Simulation summary

[DFT-PBE] Zr2GeSiO8 [Cmmm, no. 65]: formation energy = -2.64 eV/atom
[DFT-PBE] Ni17Sm5Si8 [Amm2, no. 38]: volume = 14.4 Å³/atom
[DFT-PBEsol] scandium aluminate [R32, no. 155], on the lattice of ScGaO3: mean distance to the nearest neighbour = 1.997 Å, mean distance from the Al site to its 6 nearest neighbours = 1.994 Å
[DFT-PBEsol] Ga2InN3 [P3m1, no. 156], +2.25% shear strain between [11-20] and [0001]: mean distance to the nearest neighbour = 1.982 Å, shortest distance from N to its first shell of neighbours = 1.922 Å, longest distance from N to its first shell of neighbours = 2.174 Å
[DFT-PBE] CuAu-ordered Ga2AsSb [P-4m2]: lattice constant a = 4.243 Å, lattice constant c = 5.983 Å, density = 5.182 g/cm³, mean distance to the nearest neighbour = 2.569 Å
[DFT (LDA)] NiPdPtFe [Pmmm, no. 47], -1% uniaxial strain along [010]: magnetic moment = 1.15 μB/atom
[PET-OMat-S (machine-learned potential)] Si5C4Ge [Imm2], -2.25% biaxial strain in the (001) plane: volume = 11.7 Å³/atom
[EAM (force field)] Pd [Fm-3m]: shear modulus (Hill average) = 49.39 GPa, Young's modulus (Hill average) = 136.6 GPa, elastic constant C11 = 232.8 GPa, elastic constant C12 = 175.7 GPa, elastic constant C44 = 71.31 GPa [measured: shear modulus 48 GPa (polycrystal, 298 K), Young's modulus 121 GPa (isotropic mean value), C11 227.1 GPa (fcc, 298 K), C12 176 GPa (cubic, single crystal, 298 K, adiabatic), C44 70.8 GPa (fcc, single crystal)]
[WC] GaInZn3O6 [R3m, no. 160], at 6 GPa: electron effective mass = 0.19 m_e [measured: GaInZn3O6 (R-3m) at ambient pressure: electron mass 0.2 m_e (Seebeck coefficient against carrier density)]
[rev-vdW-DF2] WSnS4 [Imma], +1% uniaxial strain along [010], other dimensions held: density of states within about 0.4 eV of the Fermi level = 0.396 states/eV per atom
[DFT-PBE] VNbTaN3 [P3m1, no. 156]: lattice constant a = 2.901 Å, lattice constant c = 8.431 Å, density = 9.914 g/cm³, mean distance to the nearest neighbour = 2.170 Å
[Tersoff (force field)] silica [Ima2, no. 46], +1% biaxial strain in the (001) plane: energy relative to the unstrained cell = 1.484 meV/atom, mean in-plane stress, positive in tension = 1.266 GPa